Task: estimate the DFT-PBE result for Pb₃Hg₂Te₅ in C2/m (-2.4% biaxial strain in the (100) plane).
Answer: computed VBM–CBM gap 0.00 eV

In experiments on unstrained Sr2CuO2Br2 (I4/mmm), the volume is 19.50 Å³/atom (diffraction).
Q: What does PBE+D4 give for Sr₂CuO₂Br₂ in I4/mmm (+1.2% biaxial strain in the (100) plane)?
A: The cell volume per atom is 20.0 Å^3/atom.

Task: estimate the DFT-PBE result for GaAlNSb in Cm.
Answer: electronic DOS in a window of about ±0.2 eV centered on the Fermi energy 0.192 states/eV per atom

Task: estimate the SevenNet-l3i5 (machine-learned potential) result for In₃PAs₂ in Imm2 (remark: without LO-TO splitting).
Answer: highest-frequency Γ mode without LO–TO splitting 307 cm^-1

Task: estimate the PET-OMat-S (machine-learned potential) result for Pb2Sn2Se3S in I4/mmm (at 2 GPa).
Answer: cell volume per atom 27.2 Å^3/atom

Q: What does vdW-DF2 give for Mg₂PI in R3m?
A: The wavenumber of the lowest-lying optical phonon at the Brillouin zone centre (negative if imaginary) is 52.27 cm^-1.

Q: What does DFT (LDA) give for MgPbO2 in P4mm (remark: doubtful: it includes the strain energy of another functional's geometry)?
A: The E_form is -1.90 eV per atom.

Q: What does TASK give for Sc₃C₂Cl in P3̄m1?
A: The electron effective mass m* is 0.53 mₑ.

Task: estimate the DFT-PBEsol result for Zn₅HgSTe₅ in Cm.
Answer: direction-averaged hole mass m_h (harmonic mean) 0.171 mₑ

Q: What does PBE+D3(BJ) give for CuZnAsCl in Cm?
A: The theoretical density is 4.908 g/cm3, the average nearest-neighbour interatomic distance is 2.321 Å, the length of lattice vector a is 5.811 Å, the unit-cell edge length b is 4.078 Å, the unit-cell edge length c is 6.833 Å and the lattice angle β of the conventional cell is 90.19 degrees.

Task: estimate the DFT-r2SCAN result for La₂SiGeO₇ in Cm (remark: doubtful).
Answer: direction-averaged hole mass m_h (harmonic mean) 1.665 mₑ

Q: What does DFT-PBE give for La2PtAlSi2 in Imm2?
A: The electronic DOS in a window of about ±0.2 eV centered on the Fermi energy is 0.643 states/eV per atom.

Task: estimate the SevenNet-0 (machine-learned potential) result for La₆MgInC₂ in P4/mmm.
Answer: E_form -0.27 eV per atom

Task: estimate the DFT-PBEsol result for Heusler LiIrGa₂ (-1.5% biaxial strain in the (001) plane).
Answer: electronic DOS in a window of about ±0.2 eV centered on the Fermi energy 0.384 states/eV per atom, average band velocity magnitude at E_F 8.121 10⁵ m/s, E_strained − E_unstrained 1.040 meV/atom and mean in-plane stress (negative in compression) -0.861 GPa

Q: What does PBE+U give for Rb6Fe2O5 in Cm?
A: The length of lattice vector a is 7.219 Å, the unit-cell edge length b is 12.11 Å, the unit-cell edge length c is 7.075 Å and the lattice angle β of the conventional cell is 93.20 degrees.

Q: What does DFT-PBEsol give for Nb3AsP2 in Cm (+4.5% biaxial strain in the (001) plane, other dimensions held)?
A: The electronic DOS in a window of about ±0.4 eV centered on the Fermi energy is 0.327 states/eV per atom, the E_strained − E_unstrained is 77.41 meV/atom and the mean in-plane stress (negative in compression) is 15.89 GPa.

Q: What does PET-OMAD-S+D3(BJ) (machine-learned potential) give for ordered Sc₀.₇₅Ga₀.₂₅N in C2/m?
A: The cell volume per atom is 10.5 Å^3/atom.

Task: estimate the SevenNet-l3i5 (machine-learned potential) result for Mn₂Ni₄AuSi in R3̄m.
Answer: bulk modulus B_0 149 GPa

Task: estimate the DFT-PBEsol result for ordered Mg₀.₅Zn₀.₅O in I4̄2d.
Answer: length of lattice vector a 4.542 Å, unit-cell edge length c 9.192 Å, theoretical density 4.262 g/cm3, average nearest-neighbour interatomic distance 1.971 Å, minimum distance from Zn to its nearest neighbors 1.981 Å and maximum distance from Zn to its first-shell neighbors 1.981 Å

Q: What does DFT-PBEsol give for GaBP₂ in P4̄m2?
A: The E_form is -0.20 eV per atom.

Task: estimate the rSCAN result for ScTaFe₃Pt₃ in P4̄m2 (+2% biaxial strain in the (001) plane).
Answer: computed VBM–CBM gap 0.00 eV

Task: estimate the DFT-PBE result for Mg₆ZnS₇ in R3̄m.
Answer: electron effective mass m* 0.41 mₑ

Task: estimate the SevenNet-l3i5+D3(BJ) (machine-learned potential) result for ordered In₀.₅Ga₀.₅Se in P6̄m2.
Answer: E_form -0.50 eV per atom

Task: estimate the PBE+D4 result for ordered Rb₀.₅Na₀.₅LiO in Pmn2₁.
Answer: electron effective mass m* 0.46 mₑ